DFT results

Calculations on CsNiCl3 (P63/mmc) with PBEsol yield a net moment of 0.40 μB/atom. Calculations on AlGaSeO6 (P-421m) with PBE yield an elastic constant C13 of 126.6 GPa, an elastic constant C33 of 447.4 GPa and an elastic constant C44 of 117.3 GPa. With PBEsol, we obtain for a 2D form of WS2 (remark: doubtful) a work function of 5.60 eV. Experimentally, unstrained WMoS4 (alloy, P63/mmc) has a smallest direct gap of 1.92 eV (80 K, reflectance). With LDA, we obtain for WMoS4 (P-6m2) (-1% isotropic strain within the (0001) plane) a computed smallest direct gap of 1.735 eV. With PBE+D3, we obtain for GeSi2N4 (Cc) (+2% isotropic strain within the (001) plane) a computed smallest direct gap of 3.067 eV. With PBE, we obtain for Pt5NiGe3Si (Amm2) (+0.75% shear strain between [010] and [100]) a density of states within about 0.2 eV of the Fermi level of 0.404 states/eV per atom, an energy relative to the unstrained cell of 0.137 meV/atom and a shear stress of 0.372 GPa. Calculations on Sc2AlGaAs4 (P4/mmm) with PBE+SOC yield a computed band gap of 0.00 eV. With PBEsol, we obtain for ScIn5N6 (Cm) a mean distance from the Sc site to its 4 nearest neighbours of 2.097 Å.